First-principles data

formula  symmetry  system  method  remark  result  measured
tetragonal SrRhAl₄Si₂  P4/mmm  Tl substitutional on Al, 1 out of 16  PET-OMAD-S (machine-learned potential)  -  energy of substitution 1.41 eV  -
orthorhombic LaZn₄  Cmcm  neutral vacancy on the La sublattice, 30-atom supercell  optB88-vdW  -  density of states within about 0.4 eV of the Fermi energy 0.617 states/eV per atom  -
monoclinic Cu₂GeS₃  -  -  BEEF-vdW  doubtful: it includes the strain energy of another functional's geometry  enthalpy of formation -0.36 eV per atom  formation enthalpy = -213.7 kJ/mol (298 K, EMF with Cu4RbCl3I2 solid electrolyte)
rhombohedral Ba₃Au₂In₇  R3̄m  Ga substitutional on Au, doped with 25% gallium  r²SCAN  -  density of states within about 0.4 eV of the Fermi energy 0.428 states/eV per atom  -
trigonal Cd₇HgS₆Te₂  P3m1  -  GGA-PBEsol  -  calculated energy separation between the highest filled and lowest empty states 0.000 eV  -
Y3Pd2Zn  P-3m1  (10-10) surface, 12.8 Å film  GGA-PBEsol  -  density of states within about 0.2 eV of the Fermi energy 0.656 states/eV per atom  -
tetragonal SrCaMo₂O₈  I4̄m2  neutral Sr self-interstitial, relative to the pure elements, supercell of 36 atoms  r²SCAN  doubtful  ΔE_f -0.54 eV  -
Sc4GeAsTe2  P2/m  neutral Ge vacancy, 32-atom cell, from the pure elements  SevenNet-l3i5 (machine-learned potential)  -  ΔE_f 2.05 eV  -
rhombohedral Sb₃Te₂  R3̄m  (101̄1) surface plane, 10.9-Å-thick slab  GGA-PBEsol  -  E_vac − E_F 4.63 eV  -
tetragonal Sc₂PtSn  P4/mmm  (110) surface plane, 4.6-Å-thick slab  optPBE-vdW  -  density of states within about 0.2 eV of the Fermi energy 0.909 states/eV per atom  -
monoclinic Pt₃Au₂  C2/m  -  r²SCAN  -  density of states within about 0.4 eV of the Fermi energy 0.890 states/eV per atom  -
cubic LaO  I4̄3m  (001) surface plane, 11.1-Å-thick slab  HSEsol  doubtful: it includes the strain energy of another functional's geometry  γ_surf 0.59 J m-2  -
RbKSe5  Cm  (010) surface, 16.8 Å film  HISS  doubtful: the cells may differ in a second way, such as a distortion that only some of them made, so their differences needn't come from the stated change  ionisation energy 4.96 eV  -
Cu2HfS2Se  C2/m  (001) surface, 6.6 Å film  r²SCAN  -  EA 3.71 eV  -
rhombohedral HgAsP  R3m  -  GGA-PBEsol  -  density of states within about 0.2 eV of the Fermi energy 0.066 states/eV per atom; isotropic shear modulus μ (Hill approximation) 13.10 GPa; Hill Young's modulus E_H 33.47 GPa; elastic stiffness c11 91.57 GPa; elastic stiffness c12 22.62 GPa; elastic stiffness c13 15.37 GPa  -
Ca2RuRh3Si4  P-4m2  neutral Ca vacancy, 30-atom cell  GGA-PBEsol  -  density of states within about 0.4 eV of the Fermi energy 0.414 states/eV per atom  -
trigonal NiCuSb₂  P3̄m1  (112̄0) surface plane, 8.1-Å-thick slab  MACE-MPA-0 (machine-learned potential)  -  γ_surf 0.70 J m-2  -
orthorhombic IrCo₆Ni₅  Cmmm  Cu substitutional on Co (next to 4 Co, 2 Ir and 6 Ni), 1 out of 18  r2SCAN+rVV10  doubtful: it includes the strain energy of another functional's geometry  energy of substitution 0.30 eV  -
Mg2BN2Br  -  (010) film, about 10 Å thick, with Ga for the outermost B  r²SCAN  -  ionisation energy 5.12 eV  -
tetragonal BaPtIn₃  P4/nmm  (100) surface plane, 7.2-Å-thick slab  vdW-DF3-opt1  -  calculated VBM–CBM gap 0.00 eV  -
trigonal Sc₃InAl₂N₆  P3̄m1  neutral vacancy on the Al sublattice, 48-atom supercell  r²SCAN  -  average outward breathing displacement of the defect's nearest neighbours 0.123 Å; maximum atomic displacement in the host lattice 0.127 Å  -
Ruddlesden–Popper Sr₃Ti₂O₇  -  As substitutional on O (site 2 of 3), 1 out of 14  HSE  -  calculated widest band gap in the vicinity of the Fermi level 1.119 eV; calculated energy separation between the highest filled and lowest empty states 0.000 eV; total spin moment m_s of the cell 1 μB; largest on-site spin moment 0.408 μB  undoped Sr3Ti2O7 (I4/mmm): band gap = 3.44 eV (powder, 295 K, diffuse reflectance)
Mn₄FePtNi₄  -  slab model of the (110) surface, thickness t ≈ 9 Å (ordered-cell indices), Pd substitution at the outermost Mn sites  HSE  -  density of states within about 0.2 eV of the Fermi energy 0.197 states/eV per atom; largest on-site spin moment 4.170 μB  -
tetragonal Ca₂Pt₇CuP₃  I4̄m2  -  rev-vdW-DF2  -  density of states within about 0.4 eV of the Fermi energy 0.445 states/eV per atom  -
monoclinic Nb₂Sn₃S₆Se₄  Cm  two-dimensional structure, thickness 1 layer  r2SCAN+D3(BJ)  -  enthalpy of formation -0.65 eV per atom  -
tetragonal IrPt₄Ni₅  P4/mmm  -  HSE  -  density of states within about 0.2 eV of the Fermi energy 0.404 states/eV per atom; electron spin polarization in an energy window around E_F -32.96 %; largest on-site spin moment 1.273 μB  -
tetragonal Nb₅Pt₄Cu  P4/mmm  neutral vacancy on the Nb sublattice (site 3 of 3), relative to the pure elements, supercell of 40 atoms  r²SCAN  -  ΔE_f 2.43 eV  -
tetragonal AuAg₂  I4/mmm  neutral vacancy on the Ag sublattice, 27-atom supercell  r2SCAN+SOC  -  density of states within about 0.4 eV of the Fermi energy 0.251 states/eV per atom  -
trigonal ordered Cd₀.₆₂₅Zn₀.₃₇₅Se  P3m1  -  vdW-DF2  -  calculated widest band gap in the vicinity of the Fermi level 0.618 eV; calculated energy separation between the highest filled and lowest empty states 0.618 eV  -
monoclinic La₆As₃Bi₂Sb  C2/m  -  GGA-PBEsol  -  enthalpy of formation -1.27 eV per atom  -
rhombohedral NaZr₂AsTe₂  R3̄m  (112̄0) surface plane, 4.0-Å-thick slab  r2SCAN+SOC  -  EA 4.10 eV  -
monoclinic Ba₆PtS₅  C2/m  P substitutional on S (site 3 of 3), 1 out of 15  GGA-PBEsol  -  total spin moment m_s of the cell 1 μB; largest on-site spin moment 0.612 μB  -